We ran r2SCAN meta-GGA on tetragonal Mg2RuCu (#123) (+1% (110) biaxial strain) and found that its D(E) averaged from about 0.2 eV below to about 0.2 eV above E_F is 0.435 states/eV per atom, its average electron speed at the Fermi level is 4.739 10⁵ m/s, its E_strained − E_unstrained is 1.708 meV atom⁻¹ and its average in-plane stress (tensile positive) is 1.810 GPa.
When tetragonal Ir3Pt2Al5 (#123) (-1% (001) biaxial strain) is calculated with OFR2, the D(E) averaged from about 0.2 eV below to about 0.2 eV above E_F is 0.244 states/eV per atom, the E_strained − E_unstrained is 2.032 meV atom⁻¹ and the average in-plane stress (tensile positive) is -2.748 GPa.
We ran MACE-MPA-0 (machine-learned potential) on hexagonal CoGaO3 (#194) and found that its shear modulus (VRH average) is 33.90 GPa, its E_VRH is 94.60 GPa, its elastic stiffness c11 is 199.6 GPa, its elastic stiffness c12 is 176.4 GPa, its elastic stiffness c13 is 92.54 GPa and its elastic stiffness c33 is 238.4 GPa.
When trigonal Pb3S2Te (#164) (P3m1-ordered, unlike-pair fraction 17%) is calculated with mBEEF (remark: doubtful: it includes the strain energy of another functional's geometry), the E_form is -0.49 eV atom⁻¹.
We ran HSE06+D3 on triclinic C18H10Cl2 (#2) (at a pressure of 2 GPa) and found that its a-axis lattice constant is 3.630 angstrom, its b-axis length is 8.315 angstrom, its length of lattice vector c is 19.09 angstrom, its mass per unit volume is 1.733 g/cm^3, its average nearest-neighbor distance ⟨d_NN⟩ is 1.205 angstrom and its smallest first-neighbour distance of chlorine is 1.711 angstrom. Experimentally, C18H10Cl2 (P-1) has a = 3.861, b = 8.664, c = 19.686 Å (single crystal, 293 K, single-crystal X-ray diffraction, on the paper's own axes).
We ran AK13 on trigonal Sc2SnGeO5 (#156) and found that its computed E_gap is 0.33 eV.
When Ru4AgPt3Al8 (I4/mmm) is calculated with r2SCAN meta-GGA, the mass per unit volume is 9.898 g/cm^3, the average nearest-neighbor distance ⟨d_NN⟩ is 2.594 angstrom, the a-axis lattice constant is 8.401 angstrom, the length of lattice vector c is 6.243 angstrom and the average distance from the Ag site to its 8 nearest neighbors is 2.653 angstrom.
When D022 NbPd3 (#139) (+2.4% (001) biaxial strain) is calculated with SCAN, the cell volume per atom is 15.4 Å3/atom. Measurements on unstrained NbPd3 (I4/mmm) find a volume of 14.90 Å³/atom (diffraction).
We ran GGA-PBEsol on hexagonal LuCu2Al3 (#191) and found that its cell volume per atom is 15.8 Å3/atom.
We ran r2SCAN meta-GGA on monoclinic CrGeF4 (#15) (remark: not the ground state) and found that its net magnetic moment μ is 0.67 μB per atom.
When orthorhombic Sc2VAsO8 (#38) is calculated with RS-DDH, the computed E_gap is 5.65 eV.
We ran N12 on triclinic Be2SnSiPAs3 (#1) and found that its computed minimum direct energy gap is 1.164 eV.